{"formula": "Ti-V-Pt compound TiVPt₄", "sg": "#47", "xc": "DFT-PBEsol", "shear modulus [GPa]": 114, "Young's modulus [GPa]": 299}
{"formula": "In₄As₃Te", "sg": "#121", "xc": "Ziman's formula (on r2SCAN's electron-phonon coupling, with PBEsol's spin-orbit correction)", "rise of the phonon-limited resistivity with temperature at 300 K in r2SCAN, with any correction for spin-orbit coupling [% per K]": 0.345}
{"formula": "Ti₃CN(011̄8) surface", "sg": "#160", "xc": "DFT-PBEsol", "surface energy [J/m2]": 2.1}
{"formula": "SiB₄O₈", "sg": "#5", "case": "temperature: 300", "xc": "DFT-r2SCAN", "lattice thermal conductivity in its best direction at 300 K by the Boltzmann equation in r2SCAN [W/(m K)]": 61.13, "mean lattice thermal conductivity with one isotope of each element at 300 K by the Boltzmann equation in r2SCAN [W/(m K)]": 54.99, "share of the heat-carrying phonons' scattering that is by four-phonon collisions at 300 K by the Boltzmann equation in r2SCAN [%]": 3.4, "free path beyond which half of the heat is carried at 300 K by the Boltzmann equation in r2SCAN [nm]": 260.1, "lattice thermal conductivity along a at 300 K by the Boltzmann equation in r2SCAN [W/(m K)]": 60.81, "lattice thermal conductivity along b at 300 K by the Boltzmann equation in r2SCAN [W/(m K)]": 48.46}
{"formula": "BaLaBiTe", "sg": "P4/mmm", "xc": "DFT-r2SCAN", "bulk modulus [GPa]": 40}
{"formula": "Ca₂YC₆ (calcium yttrium carbide)", "sg": "#12", "xc": "DFT-r2SCAN", "shear modulus [GPa]": 35, "Young's modulus [GPa]": 91}
{"formula": "Y7Ac8ScO24", "sg": "P-1", "xc": "DFT-r2SCAN", "density [g/cm³]": 7.56, "energy above competing phases [meV/atom]": 7, "cohesive energy [eV/atom]": 6.98}
{"formula": "Na₆ZnO₄ (sodium zinc oxide)", "sg": "#186", "xc": "DFT-r2SCAN", "net magnetic moment [μB/atom]": 0.0}
{"formula": "calcium tungsten oxide (CaWO₄)", "sg": "#63", "xc": "r2SCAN0", "static dielectric constant": 7, "experimental value": "CaWO4 (I41/a): static permittivity 10 (ceramic, microwave frequency)"}
{"formula": "Ti₆Ru₆AsP₅", "sg": "#189", "case": "spin-orbit: if heavy", "xc": "r2SCAN with the coupling to phonons", "Sommerfeld coefficient γ in r2SCAN, with any correction for spin-orbit coupling [mJ/(mol K²)]": 169.14}
{"formula": "HfGeBr3Cl3", "sg": "R3", "xc": "DFT-r2SCAN", "density [g/cm³]": 4.16, "energy above competing phases [meV/atom]": 58, "cohesive energy [eV/atom]": 3.67}
{"formula": "CuZn₂AlS₄ (copper zinc aluminum sulfide)", "sg": "#121", "xc": "DFT-HSE06", "net magnetic moment [μB/atom]": 0.0}
{"formula": "MnCo2Pt", "sg": "P-6m2", "xc": "DFT-r2SCAN", "formation energy [eV/atom]": 0.0}
{"formula": "Ag-Cd-Bi compound Ag₂CdBi", "sg": "#25", "xc": "r2SCAN+rVV10", "plasma frequency along a [eV]": 6.57, "plasma frequency along b [eV]": 6.00, "plasma frequency along c [eV]": 5.52, "highest plasma frequency of any direction [eV]": 6.57}
{"formula": "R-manganese(IV) oxide", "case": "double counting: following, bands: pbesol, kelvin: 600, wavelength: 633", "xc": "PBEsol+DMFT at 600 K with no U on the anions", "gap of the paramagnet in DMFT's optics [eV]": 1.1, "reflectance at 633 nm by DMFT [%]": 30, "absorption coefficient at 633 nm by DMFT [per μm]": 10.2, "photon energy at which an insulator's absorption reaches 5 per μm by DMFT [eV]": 1.6, "solar absorptance of a 200 nm film by DMFT [%]": 59, "experimental value": "MnO2 (P42/mnm): band gap 0.26 eV (powder)"}
{"formula": "Mo₁₉Si₅ (molybdenum silicide)", "sg": "#47", "case": "spin-orbit: if heavy", "xc": "anisotropic Eliashberg theory in r2SCAN", "superconducting temperature by anisotropic Eliashberg theory in r2SCAN, with any correction for spin-orbit coupling [K]": 2.2}
{"formula": "Mn3SbN", "sg": "P-4m2", "xc": "DFT-r2SCAN", "shear modulus [GPa]": 48, "Young's modulus [GPa]": 121}
{"formula": "LaIrB", "sg": "P21/c", "xc": "DFT-r2SCAN", "resistivity at 300 K of a square wire 8 nm wide in r2SCAN [μΩ cm]": 90.3}
{"formula": "YAu2", "sg": "I4/mmm", "xc": "DFT-r2SCAN", "net magnetic moment [μB/atom]": 0.0}
{"formula": "LiBe2BO4", "sg": "I-4", "case": "(103) surface", "xc": "DFT-r2SCAN", "remark": "may be polar", "surface energy [J/m2]": 1.5}
{"formula": "Sc₃MgN (scandium magnesium nitride)", "sg": "#221", "xc": "DFT-r2SCAN", "volume [Å³/atom]": 18}
{"formula": "Pb₄Lu₂O₇ (lead lutetium oxide)", "sg": "#45", "xc": "G₀W₀@r2SCAN, before the exciton", "calculated band gap by G0W0, before the exciton [eV]": 3.87}
{"formula": "Cd₄TeS₃(112̄0) surface", "sg": "#156", "xc": "DFT-r2SCAN", "surface energy [J/m2]": 0.3}
{"formula": "KNa5AlAs3", "sg": "C2/m", "xc": "DFT-r2SCAN", "density [g/cm³]": 2.70, "energy above competing phases [meV/atom]": 98, "cohesive energy [eV/atom]": 2.38}
{"formula": "Ta3O6N", "sg": "Cm", "xc": "DFT-HSE06", "net magnetic moment [μB/atom]": 0.0}
{"formula": "VB₃ (vanadium boride)", "sg": "#166", "xc": "isotropic Eliashberg theory in PBEsol", "superconducting temperature by isotropic Eliashberg theory [K]": 0.1}
{"formula": "BaSn₃S₄ (barium tin sulfide)", "sg": "#146", "xc": "r2SCAN+rVV10", "net magnetic moment [μB/atom]": 0.0}
{"formula": "Sn₅Sb₂ (tin antimonide)", "sg": "#166", "xc": "rev-vdW-DF2", "volume [Å³/atom]": 29}
{"formula": "TaReO₆ (tantalum rhenium oxide)", "sg": "#1", "xc": "DFT-HSE06", "calculated least direct gap [eV]": 3.28, "calculated band gap with spin-orbit coupling [eV]": 3.24}
{"formula": "Ca₂FeOsO₆ (calcium iron osmium oxide)", "sg": "#4", "xc": "r2SCAN+U", "shear modulus [GPa]": 77, "Young's modulus [GPa]": 201}
{"formula": "pyrite-type nickel disulphide", "sg": "#205", "xc": "DFT-r2SCAN", "largest atomic moment [μB]": 1.31, "magnetisation [T]": 0.00, "lead of parallel spins over the best other order [meV per magnetic atom]": -90, "experimental value": "ordered moment 1.17 μB (for Ni, 4.2 K, neutron powder diffraction)"}
{"formula": "NaBaNb₂O₆ (sodium barium niobium oxide)", "sg": "#225", "case": "(110) slab", "xc": "DFT-r2SCAN", "surface energy [J/m2]": 1.4}